Calculated properties

r2SCAN gives trigonal Ge7Si2C3 (P3m1, trigonal) an optical reflectance for 589 nm light of 30.39 %, an optical constant n at 589 nm of 3.433, an optical constant n at 193 nm of 1.759 and an absorption index k at 193 nm of 2.907.
OFR2 gives hexagonal Hf-Co-Ga compound Hf6CoGa2 (P-62m, hexagonal) an optical reflectance for 589 nm light of 49.18 %, an optical constant n at 589 nm of 3.419, an absorption index k at 589 nm of 2.717, an optical constant n at 193 nm of 1.668 and an absorption index k at 193 nm of 2.209.
LDA gives Cd3SbBr3 (Pm-3m) an optical reflectance for 589 nm light of 30.38 %, an optical constant n at 589 nm of 2.850, an absorption index k at 589 nm of 1.246, an optical constant n at 193 nm of 1.418 and an absorption index k at 193 nm of 1.127.
HSE06+BSE gives rhombohedral lanthanum aluminate (R-3c, rhombohedral) (+1.5% [0001]/[11-20] shear strain) an optical reflectance for 589 nm light of 13.42 % and an optical constant n at 589 nm of 2.156. Experiment gives unstrained LaAlO3 (R-3c) a refractive index of 2 (at 1240 nm, spectroscopic ellipsometry).